DFT results

| Crystal | Space group | System | lab value | Theory | Result |
|---|---|---|---|---|---|
| Sc3SbSe2Te4 | R3m | - | - | GW (G0W0@HSE06) | theoretical lowest direct band-gap energy E_dir 1.776 eV |
| α-cristobalite silica | - | uniaxial strain ε = +1% along [001] | unstrained SiO2 (P42/mnm): optical gap 8.75 eV (single crystal, 290 K, optical absorption threshold) | HSE06 | theoretical lowest direct band-gap energy E_dir 7.379 eV; strain energy per atom 0.218 meV/atom; σ (uniaxial, tension positive) 0.510 GPa |
| alpha-germanium telluride | - | uniaxial strain ε = +1% along [11-20] | - | MS0 | theoretical lowest direct band-gap energy E_dir 0.418 eV |
| Na2SnGeCl6 | R3 | on the lattice of Na2SnGeBr6 | - | LDA | theoretical lowest direct band-gap energy E_dir 3.160 eV |
| Al2InAsP2 | P3m1 | - | - | r2SCAN | theoretical lowest direct band-gap energy E_dir 2.185 eV |
| Bi2Cu2O2SSe | P4mm | uniaxial strain ε = +2.4% along [001] | unstrained BiCuOS0.5Se0.5 (alloy, P4/nmm): band gap 0.89 eV (infrared diffuse reflectance) | LDA | theoretical lowest direct band-gap energy E_dir 0.486 eV |
| Al2GaN3 | I-4m2 | uniaxial strain ε = +2.4% along [100] | Al2GaN3 (alloy, P63mc): band gap 4.87 eV (film, optical transmittance and reflectance) | vdW-DF3-opt2 | theoretical lowest direct band-gap energy E_dir 3.078 eV |
| Ag2Cs3I | P4/mmm | - | - | SCAN0 | theoretical lowest direct band-gap energy E_dir 2.169 eV |